Calculated properties

TiNbMoAl (F-43m) / SevenNet-0 (machine-learned potential) / volume: 16.4 Å³/atom
tetragonal TiH2, pressure: 3 GPa / LDA / calculated band gap: 0.00 eV; vs expt.: TiH2 (Fm-3m) at ambient pressure: band gap = 0 eV (metallic, no gap)
rhombohedral AgBiSe2 (R-3m) / PBEsol / energy of formation: -0.26 eV/atom; vs expt.: AgBiSe2 (P-3m1): formation enthalpy = -94.1 kJ/mol (298 K, EMF)
TaMoCS (No. 156) / AM05 / energy of formation: -0.43 eV/atom
3C-SiC (F-43m), -3.6% biaxial strain in the (001) plane / GFN1-xTB (tight binding) / energy relative to the unstrained cell: 33.54 meV/atom / mean in-plane stress, positive in tension: -13.67 GPa
SnGeSSe (No. 160), +3% biaxial strain parallel to (0001) / PET-OMat-S (machine-learned potential) / energy relative to the unstrained cell: 8.079 meV/atom / mean in-plane stress, positive in tension: 1.761 GPa
zinc-blende ZnSe (No. 216) / r2SCAN+rVV10 / volume: 22.4 Å³/atom; vs expt.: volume = 22.55 Å³/atom (diffraction)
Cu3Sc2GaO6 (C2/m) / PBEsol / mean distance from Ga to its 6 nearest neighbours: 2.005 Å / mean distance from Sc to its 6 nearest neighbours: 2.111 Å
3C-Ag / PBEsol / density of states within about 0.4 eV of the Fermi level: 0.277 states/eV per atom
hexagonal diamond Si (No. 194), pressure: 8 GPa / PBEsol / elastic constant C44: 44.80 GPa / Poisson's ratio (Hill average): 0.292 / longitudinal speed of sound in a polycrystal: 9.092 km/s / transverse speed of sound in a polycrystal: 4.926 km/s / elastic Debye temperature: 617.6 K; vs expt.: Si (Fd-3m) at ambient pressure: Poisson's ratio = 0.22 (298 K), longitudinal speed of sound = 8.43 km/s (approximate, anisotropic), transverse speed of sound = 5.84 km/s (approximate); Si (diamond, Fd-3m) at ambient pressure: Debye temperature = 658 K (below 4 K)
AuCu3-type Pd3Mg / PBEsol / density: 9.581 g/cm³ / mean distance to the nearest neighbour: 2.761 Å / lattice constant a: 3.905 Å / mean distance from the Mg site to its 12 nearest neighbours: 2.761 Å
B2 ScAg (No. 221) / LDA / bulk modulus: 103 GPa
CdI2-type PdTe2 / PBEsol / volume: 23.9 Å³/atom; vs expt.: volume = 23.90 Å³/atom (113 K, diffraction)
CsCl-type MgY, uniaxial [110] strain of +0.8% / CHGNet 0.3.0 (machine-learned potential) / lowest optical phonon at the zone centre (negative if imaginary): 156.4 cm⁻¹
β-Li3N (No. 194) / rSCAN / hole mass (harmonic mean over directions): 1.168 m_e
IrCuAl2 (No. 123) / PBEsol / elastic constant C13: 152.9 GPa / elastic constant C33: 219.0 GPa / elastic constant C44: 118.6 GPa / Drude plasma energy (mean over directions): 5.626 eV / Drude plasma energy (in the basal plane): 5.080 eV / Drude plasma energy (along c): 6.583 eV
YGa2 (No. 191), -2.25% biaxial strain parallel to (11-20) / PBEsol / volume: 19.6 Å³/atom; vs expt.: unstrained YGa2 (P6/mmm): volume = 21.10 Å³/atom (diffraction)
LaCl3 (No. 225) / LDA / energy of formation: -2.43 eV/atom; vs expt.: LaCl3 (P63/m): formation enthalpy = -263.6 kcal/mol (298 K)
zinc-blende ZnS (F-43m) / PBEsol / volume: 19.2 Å³/atom; vs expt.: volume = 19.84 Å³/atom (diffraction)
fcc Na / PBE / volume: 36.2 Å³/atom; vs expt.: Na (Im-3m): volume = 39.49 Å³/atom (293 K, diffraction)
BN (No. 187), -3% biaxial strain parallel to (0001) / rev-vdW-DF2 / strain normal to the (0001) plane: -0.153 %
D022 VAl3 (No. 139) / RPBE / mean Fermi velocity: 2.159 10⁵ m/s
AgMo3 (Pm-3m) / EAM (force field) / longitudinal speed of sound in a polycrystal: 4.811 km/s / transverse speed of sound in a polycrystal: 2.252 km/s / elastic Debye temperature: 290.6 K
ZrSiC2 (No. 156), -4.5% biaxial strain parallel to (0001) / LDA (remark: doubtful: the gap is so narrow that the bands may be crossed or inverted) / calculated band gap: 0.03 eV